PtLi<sub>4</sub> [Im-3m]
functional: PBE
remark: doubtful: it includes the strain energy of another functional's geometry
energy of formation: -0.21 eV/atom

cubic yttrium(III) hydride, (001)-plane biaxial strain: -2.4%
functional: r²SCAN
volume: 8.6 Å³/atom
measured: unstrained YH3 (P-3c1): volume = 9.57 Å³/atom (diffraction)

KFeCr<sub>2</sub>O<sub>8</sub> [C2/m], (001)-plane biaxial strain: -1%
functional: SevenNet-l3i5 (machine-learned potential)
energy relative to the unstrained cell: 0.748 meV/atom
mean in-plane stress, positive in tension: -0.732 GPa

TiRuO3 [Cc]
functional: RPBE
remark: doubtful: it includes the strain energy of another functional's geometry
energy of formation: -1.78 eV/atom

La<sub>2</sub>FeCo<sub>17</sub>Ge<sub>8</sub> [Fmmm]
functional: PBE
energy of formation: -0.27 eV/atom

Sr<sub>2</sub>ZrSnO<sub>6</sub> [I4/m], (001)-plane biaxial strain: +2.25%, cell clamped out of plane
functional: r²SCAN
remark: doubtful
hole mass (harmonic mean over directions): 2.115 m_e

hexagonal perovskite rubidium nickel trichloride, (0001)-plane biaxial strain: -2.25%
functional: SevenNet-l3i5 (machine-learned potential)
volume: 24.9 Å³/atom
measured: unstrained RbNiCl3 (P63/mmc): volume = 24.74 Å³/atom (diffraction)

C [Ia-3]
functional: PET-OMAD-S (machine-learned potential)
volume: 5.5 Å³/atom
measured: C (Fd-3m): volume = 5.67 Å³/atom (diffraction)